Compound, Space group, Theory, Remark, Energy of formation [eV/atom], measured
SnMgSTe, "R3m, No. 160", GGA-PBE, doubtful: it includes the strain energy of another functional's geometry, -0.64, -
LiSbS2, P21/m, r²SCAN, -, -0.77, -
Al2Cl3F3, "Fmmm, No. 69", PW91, doubtful: it includes the strain energy of another functional's geometry, -2.34, -
NbTiBa2O6, "P4/mmm, No. 123", MACE-MPA-0 (machine-learned potential), -, -3.08, -
CsYCdSe3, Cmcm, PET-OMat-S+D3(BJ) (machine-learned potential), -, -1.38, -
BiSb3Se2Te4, "Cm, No. 8", PBE+D3(BJ), -, -0.22, -
Ni2Co3, "C2/m, No. 12", GGA-PBEsol, -, 0.00, -
HCdOCl, "P63mc, No. 186", GGA-PBEsol, -, -1.16, "formation enthalpy = -498 kJ/mol (powder, 298 K, observed value from the National Bureau of Standards thermochemical tables)"